Simulation summary

| crystal | symmetry | system | functional | volume [Å³ per atom] | observed |
|---|---|---|---|---|---|
| Hf2ZrSe5Te | Cm | +1.5% biaxial strain in the (100) plane | PBE+D3(BJ) | 25.6 | - |
| V | Im-3m | at 5 GPa | r2SCAN+rVV10 | 12.9 | V (Im-3m) at ambient pressure: volume = 13.86 Å³/atom (diffraction) |